{"compound": "Hf2TiO6", "space_group": "I4/mmm", "system": "under 8 GPa", "method": "DFT-PBE", "computed E_g (direct) [eV]": 1.601}
{"compound": "B27 TiSi", "method": "DFT (LDA)", "enthalpy of formation [eV per atom]": -0.86, "experiment": "formation enthalpy -145 kJ/mol, or -0.752 eV/atom (direct reaction calorimetry)"}
{"compound": "ordered W0.5Mo0.5Se2", "space_group": "P-6m2", "method": "GFN1-xTB (tight binding)", "remark": "doubtful", "effective mass of electrons [m0]": 1.06}
{"compound": "GeReS2Se2", "space_group": "P3m1", "system": "lattice parameters set to PdReS2Se2 values", "method": "rev-vdW-DF2", "nearest-neighbor distance averaged over all atoms [Å]": 2.464, "mean Ge-site bond distance (CN = 6) [Å]": 2.492}
{"compound": "FeCoMn2", "space_group": "Fm-3m", "method": "DFT-PBEsol", "volume [Å³/atom]": 10.8}
{"compound": "GaB2As3", "space_group": "Imm2", "system": "+1% biaxial strain in the (001) plane, other dimensions held", "method": "PW91", "directional harmonic mean hole mass ⟨1/m_h*⟩⁻¹ [m0]": 0.195}
{"compound": "RuCoIrSi6", "space_group": "I4mm", "method": "PET-OMat-S (machine-learned potential)", "volume [Å³/atom]": 14.6}
{"compound": "ordered Mg0.6Zn0.4O", "space_group": "R-3m", "system": "-1.5% isotropic strain within the (0001) plane", "method": "MACE-MPA-0+D3(BJ) (machine-learned potential)", "volume [Å³/atom]": 9.4}